Mn3Ga4 (C2/m), (201) slab by r²SCAN → work function Φ 4.27 eV
BeSiP2 (P-4m2) by r²SCAN → heat of formation -0.45 eV per atom
Pd4AgTl3 (P4/mmm) by r²SCAN → average volume per atom 18.1 Å³/atom
TiVTe4 (P2/m) by r²SCAN+D4 → average volume per atom 26.9 Å³/atom
KBaPbF5 (P3m1) by r²SCAN+U → shear elastic modulus 11 GPa, elastic modulus (E) 29 GPa
Be2PoTe (I-42d) by r²SCAN → heat of formation -0.30 eV per atom
TaVB3 (Cmcm) by r²SCAN → average volume per atom 9.1 Å³/atom
AgCuGaAlS4 (P2221) by r²SCAN+rVV10 → B_0 81 GPa
Nb2IrB3 (P-3m1) by r²SCAN → heat of formation -0.61 eV per atom
NiAs-type TiSb (P63/mmc) by r²SCAN (remark: the magnetic order is undecided) → maximum local moment m_max 0.31 μB, spontaneous magnetization 0.00 T, spin polarization ratio at the Fermi energy (absolute value) 0.00 %, energy advantage of parallel spin alignment over the best alternative arrangement -2 meV per magnetic atom
Ta3Au2C2 (P-3m1) by r²SCAN → calculated density 16.10 g/cm^3, decomposition energy (negative if stable) 28 meV/atom, crystal binding energy relative to isolated atoms 7.00 eV per atom, DOS at the Fermi level 0.54 per eV per atom
PdCu47Ge6 (P1), (001) slab by the study of adsorption in HSE06+D4 (starting from r²SCAN's structures) (remark: on one of two sides that nearly tie) → energy of adsorption of hydrogen from D4-corrected HSE06 0.25 eV, difference in adsorption energies (H minus CO) at the HSE06-D4 level 1.01 eV
TbMo2SbO9 (C2/c) by r²SCAN → average volume per atom 15.7 Å³/atom
Ti16Nb4N20H (P-4), no spin by r²SCAN → heat of formation -1.69 eV per atom
LiCa3SiS3 (I-43m) by r²SCAN → calculated density 2.36 g/cm^3, decomposition energy (negative if stable) 81 meV/atom, crystal binding energy relative to isolated atoms 4.49 eV per atom
NbCo2 (Fd-3m) by DFT-LDA → shear elastic modulus 135 GPa, elastic modulus (E) 348 GPa [experiment: Young's modulus = 290 GPa (nanoindentation)]